Computed values

crystal	space group	system	theory	remark	atomic volume [A^3/atom]	experiment
monoclinic C12H10O2	P2_1/c	-	r2SCAN+D3(BJ)	-	9.8	volume = 10.25 Å³/atom (150 K, diffraction)
tetragonal Mg5PrLu2	I4/mmm	-	PET-OMat-S (machine-learned potential)	-	26.1	-
PbGeSi4N8	I-4	-	GFN1-xTB (tight binding)	-	11.6	-
hexagonal BaCu2Ge	P6_3/mmc	-	PBEsol	-	21.4	-
KMnCl3	Pm-3m	-3% biaxial strain in the (111) plane	PBEsol+U	-	24.4	-
orthorhombic ordered MnGa0.25Al0.75	Pmmm	AFM, alternating (010) planes	r2SCAN	-	14.2	-
NbMn2O6	C2/m	-	rVV10	-	11.5	-
tetragonal ErLi2Au3	P4/mmm	-	PBEsol	not the ground state	17.2	-
hexagonal Hf2PbC	P6_3/mmc	-	PET-OMat-S (machine-learned potential)	-	18.2	-
orthorhombic Ca2BiInS5	Cmc2_1	at p = 2 GPa	PBEsol	-	21.9	-
monoclinic Cu4CoSi2S7	C2	-	r2SCAN	not the ground state	17.5	-
enargite-type Cu3PSe4	-	-	PBEsol	-	20.0	volume = 20.39 Å³/atom (diffraction)
monoclinic ordered Sn2HgS1.5Te1.5	Pm	at p = 4 GPa	PBEsol	-	26.5	-
AuCu2Al	P4/mmm	-	SCAN+rVV10	-	13.2	-
cubic MnCo2Al	Fm-3m	+1.5% biaxial strain parallel to (001)	PBEsol	-	11.3	-
LuAgS2	I41md	at 3 GPa	PET-OMAD-S (machine-learned potential)	-	18.9	-
Mg2Sn2P3As	C2	-	LDA	-	25.1	-
HfTiZr2O2	P1	at 1.5 GPa	HSE06	-	14.7	-
monoclinic InCoGaF6	C2	-	r2SCAN+rVV10	-	15.6	-
perovskite KMgF3	Pm-3m	-	rSCAN	-	12.5	volume = 12.67 Å³/atom (diffraction)
Cd2Hg2ZnSe5	I-4m2	-1% uniaxial strain along [001]	HSE06	-	27.9	-
orthorhombic ordered MgS0.25Se0.75	Amm2	+1.2% biaxial strain parallel to (001)	PET-OMAD-S (machine-learned potential)	-	25.3	-
orthorhombic MnPt2Ni3	Pmmm	at p = 12 GPa	PBEsol	-	11.7	-
tetragonal ZrCd2	I4_1/amd	-0.75% biaxial strain parallel to (001)	r2SCAN	-	21.2	-